Computed values

| crystal | symmetry | case | method | remark | result | measured |
|---|---|---|---|---|---|---|
| ordered In₀.₆Ga₀.₄N | C2/m, monoclinic | - | PET-MAD-S 1.6 (machine-learned potential) | - | E_f 0.01 eV per atom | - |
| ScGaAl₂O₆ | R3, rhombohedral | - | SevenNet-0 (machine-learned potential) | - | lowest zone-centre optic mode frequency (negative when imaginary) 169.0 cm⁻¹ | - |
| Sr₂ZrSnO₆ | Fm3̄m, cubic | - | SevenNet-0 (machine-learned potential) | - | E_f -2.75 eV per atom | - |
| vanadium dioxide(R) | - | +1.2% biaxial strain in the (110) plane | PET-OMat-S (machine-learned potential) | doubtful: it relaxed to a cell whose proportions differ from the given one's by over 8% | mean atomic volume 10.5 Å3/atom | unstrained VO2 (P42/mnm): volume 9.77 Å³/atom (diffraction) |
| Ni₃SnPbS₂ | R3̄m, rhombohedral | +2% biaxial strain in the (0001) plane | PBE | - | lattice parameter along the a axis 5.638 Å; c-axis lattice parameter 13.71 Å; ρ 7.473 g cm⁻³; mean nearest-neighbour (NN) spacing 2.368 Å; min. Pb–1NN distance 2.805 Å; longest Pb bond length in the first coordination shell 2.805 Å | - |
| ordered W₀.₅Mo₀.₅S₁.₅Se₀.₅ | P3m1, trigonal | -0.5% biaxial strain in the (0001) plane | GFN1-xTB (tight binding) | - | energy difference ΔE with respect to the unstrained lattice 0.575 meV atom⁻¹; average in-plane stress (σxx + σyy)/2 (tensile > 0) -1.018 GPa | - |
| NaLiZnO2 | I4mm | at 7.5 GPa | PBEsol | - | lattice parameter along the a axis 3.075 Å; c-axis lattice parameter 11.91 Å; ρ 3.755 g cm⁻³; mean nearest-neighbour (NN) spacing 1.885 Å | - |
| ordered Sc₀.₅Ga₀.₅N | Pna2₁, orthorhombic | - | PBEsol | - | energy per atom referenced to the R3̄m structure -44.32 meV atom⁻¹ | - |
| spinel cadmium gallate | - | - | PBEsol | - | ρ 6.512 g cm⁻³; mean nearest-neighbour (NN) spacing 2.034 Å; lattice parameter along the a axis 8.637 Å; avg. NN distance at the Ga site (6 neighbors) 2.016 Å | density 6.62 g/cm³ (spinel, X-ray density), a = 8.605 Å (spinel) |
| SrMgHfZrO₆ | Pmm2, orthorhombic | - | PBEsol | - | average electron effective mass 0.45 m_e | - |
| ordered CdSe₀.₂₅Te₀.₇₅ | Pmm2, orthorhombic | - | r2SCAN | - | orientationally averaged effective hole mass (harmonic average) 0.219 m_e | - |
| SrAl6HfO12 | C2 | - | HSE06@PBE | - | calculated Eg^dir 5.256 eV | - |
| WSSe | P3̄m1, trigonal | - | PBE+D3(BJ) | - | E_f -0.74 eV per atom | - |
| ilmenite-type zinc metasilicate | - | - | PBE | - | Hill-averaged shear modulus GH 59.31 GPa; VRH-averaged elastic modulus E 160.4 GPa; elastic tensor component C11 400.0 GPa; elastic tensor component C12 146.6 GPa; elastic tensor component C13 77.41 GPa | - |
| WMoSe6 | P4/mmm | - | PBEsol | - | E_f 0.21 eV per atom | - |
| Re₂MoO₉ | P4/mmm, tetragonal | on the lattice of W2MoO9 | PBE | - | electronic DOS in a window of about ±0.4 eV centered on the Fermi energy 0.181 states/eV per atom | - |
| ordered BaS₀.₅Te₀.₅ | R3̄m, rhombohedral | +1.5% biaxial strain in the (0001) plane | PET-OMAD-S+D3(BJ) (machine-learned potential) | - | energy difference ΔE with respect to the unstrained lattice 2.608 meV atom⁻¹; average in-plane stress (σxx + σyy)/2 (tensile > 0) 0.806 GPa | - |
| ScNbSe₃ | R3̄, rhombohedral | on the lattice of ScNbTe3 | SCAN | doubtful | electronic DOS in a window of about ±0.2 eV centered on the Fermi energy 0.717 states/eV per atom | - |
| Na₄H₃F | Pm3̄m, cubic | +0.5% uniaxial strain along [110] | HSE06@PBE | - | calculated bandgap 4.94 eV | - |
| ordered NiGe₀.₂₅Si₀.₇₅ | Pm, monoclinic | -1.5% biaxial strain in the (001) plane | PET-OMat-S (machine-learned potential) | - | mean atomic volume 12.3 Å3/atom | - |
| Ti6IrPd | P-6m2 | - | PBE | - | electronic DOS in a window of about ±0.2 eV centered on the Fermi energy 1.475 states/eV per atom | - |
| MgCdHgSe₃ | P3m1, trigonal | - | PBEsol | without LO-TO splitting | top zone-centre optical mode 279 cm⁻¹ | - |
| vacancy-ordered double perovskite cesium zirconium iodide | - | - | PBE | - | E_f -1.49 eV per atom | - |
| calcium fluoride | Fm3̄m, cubic | - | PET-MAD-S 1.6+D3(BJ) (machine-learned potential) | - | mean atomic volume 13.4 Å3/atom | volume 13.59 Å³/atom (298 K, diffraction) |